Computed values

Q: What does PBE+D3(BJ) give for hcp Zn (#194)?
A: The volume is 15 Å³/atom.
In experiments on it, the volume is 15.21 Å³/atom (diffraction).

Task: estimate the PBE result for trigonal Mn$_2$SSe (#156) (remark: not the ground state; doubtful).
Answer: density of states within about 0.2 eV of the Fermi level 0.343 states/eV per atom and spin polarisation near the Fermi level -36.74 %

Task: estimate the PBEsol+U result for monoclinic MnSbO$_3$ (#15) ((100)-layered antiferromagnetic order).
Answer: net magnetic moment 0.0 μB/atom

Task: estimate the LDA result for tetragonal Cd$_2$Au (#140).
Answer: lowest optical phonon at the zone centre (negative if imaginary) 39.24 cm⁻¹

Q: What does PET-MAD-S 1.6 (machine-learned potential) give for hexagonal Sc$_2$Ga (#194)?
A: The shear modulus (Hill average) is 47.31 GPa, the Young's modulus (Hill average) is 117.8 GPa, the elastic constant C11 is 147.7 GPa, the elastic constant C12 is 66.31 GPa, the elastic constant C13 is 35.98 GPa and the elastic constant C33 is 128.5 GPa.

Task: estimate the rSCAN result for tetragonal PbCdSTe (#123) (under 2 GPa).
Answer: density of states within about 0.2 eV of the Fermi level 0.110 states/eV per atom

Q: What does PET-OMat-S (machine-learned potential) give for orthorhombic MnFePtNi$_5$ (#74)?
A: The formation energy is -0.2 eV/atom.

Q: What does PBE give for tetragonal In$_4$Sb$_2$AsP (#111)?
A: The volume is 32 Å³/atom.

Task: estimate the GW (G0W0@PBE) result for WMoSe4 (P-6m2) (+1.5% biaxial strain in the (0001) plane) (remark: doubtful).
Answer: calculated band gap 1.1 eV
As measured, Mo0.5W0.5Se2 (monolayer, P63/mmc) has an optical gap of 1.63 eV (monolayer, 12 K, photoluminescence).

Q: What does PET-OMat-S (machine-learned potential) give for zincblende BN?
A: The volume is 6 Å³/atom.
As measured, it has a volume of 5.91 Å³/atom (diffraction).

Task: estimate the optB88-vdW result for BaCu2As2 (I4/mmm).
Answer: density of states within about 0.2 eV of the Fermi level 0.459 states/eV per atom

Q: What does r2SCAN give for tetragonal HfTiV$_4$H$_8$ (#82) (under 16 GPa)?
A: The volume is 7 Å³/atom.

Q: What does PBEsol give for trigonal InGa$_4$AlAs$_6$ (#156) (ε_[0001] = -1.5%, uniaxial)?
A: The volume is 23 Å³/atom.

Task: estimate the PBEsol result for monoclinic In$_2$Al$_2$N$_3$P (#6).
Answer: formation energy -0.4 eV/atom

Q: What does PBE+D3(BJ) give for monoclinic Sn$_2$GeSiO$_8$ (#10) (-3% biaxial strain in (001), no Poisson relaxation)?
A: The calculated smallest direct gap is 2.341 eV.

Q: What does PBE give for hexagonal TaNbMo$_2$Co$_{12}$ (#187) (+1% biaxial strain in (0001), no Poisson relaxation)?
A: The density of states within about 0.4 eV of the Fermi level is 0.948 states/eV per atom, the spin polarisation near the Fermi level is -13.04 %, the largest spin moment on one atom is 0.478 μB, the energy relative to the unstrained cell is 3.695 meV/atom and the mean in-plane stress, positive in tension is 5.466 GPa.

Q: What does PET-OMat-S (machine-learned potential) give for trigonal Zr$_2$CrCN$_2$ (#164)?
A: The volume is 11 Å³/atom.

Q: What does PBEsol give for orthorhombic Na$_2$CdSiO$_4$ (#20)?
A: The mean electron effective mass is 0.43 m_e.

Task: estimate the PBE+U result for LiNiOF (P4/nmm).
Answer: volume 9 Å³/atom

Task: estimate the MACE-MPA-0 (machine-learned potential) result for MnP-type PtSi.
Answer: formation energy -0.7 eV/atom
Experimentally, it has a formation enthalpy of -120 kJ/mol, or -0.62 eV/atom (298.15 K).

Q: What does LDA give for SnSi2Ge3 (Imm2) (-1% uniaxial strain along [010])?
A: The calculated smallest direct gap is 0.511 eV.

Task: estimate the rev-vdW-DF2 result for rhombohedral PbZnSSe (#160).
Answer: mean electron effective mass 0.47 m_e

Q: What does PBEsol give for MoCrO6 (Amm2) (+1.5% biaxial strain in the (001) plane)?
A: The volume is 14 Å³/atom.

Q: What does PBE give for rhombohedral Ba$_2$LaTaO$_6$ (#148) (remark: doubtful)?
A: The hole mass (harmonic mean over directions) is 5.162 m_e.

Q: What does rev-vdW-DF2 give for rhombohedral AlBNAs (#160) (under 0.5 GPa)?
A: The volume is 13 Å³/atom.

Task: estimate the r2SCAN result for trigonal Rb$_2$PtF$_6$ (#164) ([11$\bar{2}$0], [1$\bar{1}$00] shear strain component = +0.75%) (remark: without LO-TO splitting).
Answer: highest zone-center phonon frequency 586 cm-1

Q: What does PBE give for L12 Ni3Ge (Pm-3m)?
A: The volume is 11 Å³/atom.

Task: estimate the LAK result for sarcopside-type Ni3P2O8 (P21/c) (+3% uniaxial strain along [010]).
Answer: net magnetic moment 0.5 μB/atom

Task: estimate the PBE+D3(BJ) result for trigonal InGa$_3$Te$_4$ (#156).
Answer: formation energy -0.3 eV/atom

Q: What does r2SCAN give for hexagonal CoAg$_2$Cu (#187) (biaxial ε$_∥$ = +1%, (0001) plane)?
A: The net magnetic moment is 0.5 μB/atom.

Task: estimate the PBEsol result for orthorhombic Rb$_2$Zn$_3$GeAs$_4$ (#21) (biaxial ε$_∥$ = +1%, (001) plane) (remark: doubtful).
Answer: density of states within about 0.2 eV of the Fermi level 0.120 states/eV per atom

Task: estimate the optB88-vdW result for monoclinic TaVH (#8).
Answer: volume 11 Å³/atom